compound  space group  case  functional  remark  result  lab value
In₃GaSb₂As₂  P3m1  -  vdW-DF  -  formation enthalpy -0.2 eV atom⁻¹  -
YBiCu₂O₄  P6̄m2  superlattice period 2 + 2  M11-L  -  computed band gap 1.5 eV  -
MgZnSi  F4̄3m  -  r²SCAN  -  mass density 3.513 g/cm³; nearest-neighbor distance averaged over all atoms 2.625 angstrom; mean nearest-neighbour (NN) distance of magnesium for a coordination number of 4 2.625 angstrom; mean nearest-neighbour (NN) distance of zinc for a coordination number of 4 2.625 angstrom  -
AgNCO  P2₁/m  biaxial ε∥ = +1%, (001) plane  r²SCAN+D3(BJ)  -  unit cell dimension a 3.328 angstrom; unit-cell edge length b 6.213 angstrom; unit cell dimension c 5.558 angstrom; mass density 4.337 g/cm³; nearest-neighbor distance averaged over all atoms 1.422 angstrom; minimum distance from N to its nearest neighbors 1.198 angstrom  AgNCO (P21/m): a = 5.474, b = 6.378, c = 3.417 Å (neutron powder diffraction, on the paper's own axes); unstrained AgNCO (P21/m): density = 4 g/cm³ (cyanate)
Cd3Pt4In  I4/mmm  -  PBEsol  -  average volume per atom 17 Å³/atom  -
HfLiZn  P6̄m2  fixed HfCuZn cell  r²SCAN  -  basal-plane ρλ 12.84 10⁻¹⁶ Ω m²; (ρλ)_c 6.629 10⁻¹⁶ Ω m²  -
MgAl₂O₄ spinel  -  (111) in-plane biaxial strain of -2.4%, no out-of-plane cell relaxation  HSE06+BSE  -  refractive index n at 589 nm with electron-hole interaction 1.761  unstrained MgAl2O4 (spinel, Fd-3m): refractive index = 1.71 (single crystal, at 589 nm, refractometer)
CoSnCl₆  R3̄  -  PBEsol  -  C44 28.86 GPa; highest Γ-point phonon frequency of the simulation cell 277.0 cm-1; largest atomic spin magnetic moment 2.429 Bohr magnetons; Poisson's ratio (Hill) 0.211; isotropic aggregate VP 4.027 km s⁻¹; speed of sound (shear waves, polycrystal) 2.436 km s⁻¹  -
BaTiSe3  P4mm  -  HISS  doubtful  computed band gap 0.2 eV  BaTiSe3 (P31c): band gap = 0.2 eV (lowest absorption edge in polarised infrared transmission)
PbSb2S4  R-3m  -  rVV10  without LO-TO splitting  highest-frequency Γ mode without LO–TO splitting 254 cm-1  -
Y₃Tl₃S₃TeSe₂  Cm  -  PBEsol  -  mh* (harmonic average over directions) 0.299 m₀; Hill shear modulus 24.59 GPa; E_VRH 62.17 GPa; highest Γ-point phonon frequency of the simulation cell 240.8 cm-1; Poisson's ratio (Hill) 0.264; isotropic aggregate VP 3.462 km s⁻¹  -
Na₂NiBr₅  I4mm  -  MS1  -  largest atomic spin magnetic moment 0.990 Bohr magnetons  -
rhombohedral BiAlO₃  -  -  MS1  -  average volume per atom 11 Å³/atom  -
B2AsN  P-4m2  -  PBEsol+D3(BJ)  -  average volume per atom 9 Å³/atom  -
Al₃B₂As₅  R3m  fixed Ga₃B₂As₅ cell  M06-SX  -  computed band gap 1.4 eV  -
Pd2In3  P-3m1  -  r²SCAN  doubtful: the k-mesh, or the interpolation on it, may be too coarse  unit cell dimension a 4.548 angstrom; unit cell dimension c 5.574 angstrom; minimum distance from In to its nearest neighbors 2.755 angstrom  a = 4.535, c = 5.512 Å (D5_13)
Ta₃MoV₂C₆  P4mm  -  r²SCAN  -  D(E) averaged from about 0.4 eV below to about 0.4 eV above EF 0.466 states/eV per atom  -
PbRhCl6  R-3m  on the lattice of BaRhCl6  AM05  -  magnetization M 0.1 μB/atom  -
MgHgZn3Se5  R3m  -  MACE-MPA-0 (machine-learned potential)  -  min. optical phonon freq. at Γ (imag. as negative) 23.52 cm-1  -
Rb2Cu2SSe  Amm2  -  MACE-MPA-0+D3(BJ) (machine-learned potential)  -  average volume per atom 30 Å³/atom  -
In₂Al₃As₄Sb  Cm  -  PBEsol  -  electron effective mass m* 0.06 m₀  -
CaSnWO₆  P312  -  r²SCAN+D3(BJ)-ATM  -  formation enthalpy -2.4 eV atom⁻¹  -
LaY₂In  P4/mmm  -  PBEsol  -  orientationally averaged ρλ figure of merit 14.91 10⁻¹⁶ Ω m²; basal-plane ρλ 13.81 10⁻¹⁶ Ω m²; (ρλ)_c 17.74 10⁻¹⁶ Ω m²; Poisson's ratio (Hill) 0.228; isotropic aggregate VP 3.579 km s⁻¹; speed of sound (shear waves, polycrystal) 2.125 km s⁻¹  -
AgCoZnGa  F4̄3m  fixed IrCoZnGa cell  r²SCAN  -  D(E) averaged from about 0.2 eV below to about 0.2 eV above EF 0.227 states/eV per atom; average vF 9.136 10⁵ m/s; spin polarisation of the electronic states near the Fermi level 1.06 %; largest atomic spin magnetic moment 1.422 Bohr magnetons  -
MgZn3O4  Cmmm  -2.4% uniaxial strain along [100]  vdW-DF-cx  -  average volume per atom 10 Å³/atom  -
VCrB₂  Amm2  pressurized to 10 GPa  r²SCAN  -  D(E) averaged from about 0.2 eV below to about 0.2 eV above EF 0.500 states/eV per atom; average vF 3.790 10⁵ m/s  -
RbGeSbBr₆  P312  -1% [0001] uniaxial strain  MS-B86bl  -  computed band gap 2.8 eV  -
RbTlHfF₆  P312  -  LDA  -  formation enthalpy -3.3 eV atom⁻¹  -
HfW  P2₁/m  fixed TiW cell  PBEsol  -  D(E) averaged from about 0.2 eV below to about 0.2 eV above EF 0.906 states/eV per atom; average vF 4.574 10⁵ m/s; intraband plasma frequency ωp (isotropic average) 6.858 eV; orientationally averaged ρλ figure of merit 6.382 10⁻¹⁶ Ω m²  -
Hg₇Se₄Te₃  R3m  -  HSE06  -  computed band gap 0.0 eV  -
PbMg₄Te₂Se₃  Cm  -  PBEsol  -  θD from the mean sound velocity 145.3 K  -
Co₄Cu₅  I4/mmm  -  EAM (force field)  -  bulk elastic modulus 134 GPa  -